GLLB-SC run on alpha-GeSe (Pnma), sheet, 1 layer finished: calculated minimum direct energy gap = 1.882 eV; vs expt.: GeSe (Pnma): smallest direct gap = 1.52 eV (nanostructure, 4 layers, diffuse reflectance)
rev-vdW-DF2 run on orthorhombic magnesium silicon nitride(010), thickness t = 12.9 Å finished: calculated minimum direct energy gap = 3.186 eV; vs expt.: MgSiN2 (Pna21): smallest direct gap = 6.35 eV (film, optical transmittance)
HSE run on FeAsS (P21/c) (remark: doubtful) finished: calculated minimum direct energy gap = 1.607 eV; vs expt.: band gap = 0.78 eV
r²SCAN run on MgCdCl4 (C2/m), sheet, 2 layers finished: calculated minimum direct energy gap = 4.796 eV
GGA-PBE run on ordered Cd0.5Zn0.5O(11-20) (P3m1), thickness t = 6.9 Å finished: calculated minimum direct energy gap = 0.922 eV
r2SCAN+D4 run on corundum (alumina), (0001) face, thickness t = 4.3 Å finished: calculated minimum direct energy gap = 4.081 eV; vs expt.: bulk Al2O3 (α, R-3c): band gap = 8.8 eV (direct)
PW91 run on PtHfS4 (P2/m) (remark: doubtful: the cell's symmetry or starting geometry may have kept it from a lower structure) finished: calculated minimum direct energy gap = 0.968 eV
GGA-PBEsol run on diamond cubic Si (Fd-3m), (111) surface, 12.6 Å film, hydrogen-capped finished: calculated minimum direct energy gap = 1.670 eV; vs expt.: bulk Si (Fd-3m): smallest direct gap = 3.48 eV
PBE+D3(BJ) run on ordered In0.5Ga0.5Se (P-3m1), atomically thin sheet, thickness of 4 layers finished: calculated minimum direct energy gap = 0.769 eV
r2SCAN+rVV10 run on tin monoxide (SnO) (Pmn21), atomically thin sheet, thickness of 2 layers finished: calculated minimum direct energy gap = 2.686 eV; vs expt.: bulk SnO (P4/nmm): smallest direct gap = 2.27 eV
HSE06@PBE run on rock-salt AgCl (Fm-3m), (001) surface, 10.9 Å film finished: calculated minimum direct energy gap = 3.770 eV; vs expt.: bulk AgCl (Fm-3m): smallest direct gap = 5.15 eV (single crystal, direct transition at zone centre)
PBE+D3(BJ) run on ordered Mg0.75Zn0.25S(11-20) (P-6m2), thickness t = 10.6 Å finished: calculated minimum direct energy gap = 2.195 eV
GGA-PBE run on tetragonal silicon disulfide(110) (I-42d), thickness t = 13.6 Å finished: calculated minimum direct energy gap = 2.497 eV
HSEsol run on ilmenite-type magnesium titanate(0001), thickness t = 9.4 Å finished: calculated minimum direct energy gap = 3.784 eV; vs expt.: bulk MgTiO3 (R-3): band gap = 3.7 eV (298 K)
GGA-PBE run on ordered Mg0.8Zn0.2S (C2/m) finished: calculated minimum direct energy gap = 2.102 eV
HSE06@PBE run on GeSiO4 (Pmn21), (100) surface, 8.3 Å film finished: calculated minimum direct energy gap = 2.901 eV